Simulation summary

According to HSE06 hybrid DFT, cobalt digermanide (space group I4/mcm, No. 140) has a mean atomic volume of 13.4 Å³/atom. At the r²SCAN-L level, strontium gold germanide (Sr₂Au₃Ge) (space group R-3m, No. 166) (biaxial ε∥ = -0.75%, (0001) plane) shows a mean atomic volume of 23.0 Å³/atom. According to PET-OMAD-S (machine-learned potential), lithium indium iodide (Li₂InI₃) (space group P-4m2, No. 115) (at 4 GPa) has a mean atomic volume of 27.8 Å³/atom. At the SG4 level, the Ta-Ga compound Ta₃Ga (space group Pm-3n, No. 223) shows a mean atomic volume of 17.0 Å³/atom. According to r2SCAN meta-GGA, Cd4SSe2Te (space group P-4m2) (at 4 GPa) has a mean atomic volume of 27.5 Å³/atom. At the r²SCAN+SOC level, C₂PSTa₄ (space group P-6m2, No. 187) shows a mean atomic volume of 13.6 Å³/atom. According to PET-OMat-S (machine-learned potential), nickel metasilicate (space group R3c, No. 161) has a mean atomic volume of 8.7 Å³/atom. According to MACE-MPA-0 (machine-learned potential), lanthanum titanium tantalum oxide (LaTiTaO₆) (space group P-31c, No. 163) has a mean atomic volume of 13.8 Å³/atom. At the r²SCAN+D3(BJ) level, indium(II) sulfide (space group Fm-3m, No. 225) shows a mean atomic volume of 22.0 Å³/atom. Experiment gives InS (Pnnm) a volume of 23.29 Å³/atom (diffraction). According to DFT (PBEsol), Co2RuSi2 (space group I4/mmm) (+1% biaxial strain in the (001) plane) has a mean atomic volume of 12.1 Å³/atom. At the r2SCAN meta-GGA level, ordered AgTe₀.₅S₁.₅ (space group Cc, No. 9) shows a mean atomic volume of 23.7 Å³/atom. Experimentally, it has a volume of 22.90 Å³/atom (diffraction). At the vdW-DF3-opt1 level, beryllium cadmium telluride (BeCd₃Te₄) (space group I-42m, No. 121) shows a mean atomic volume of 31.1 Å³/atom.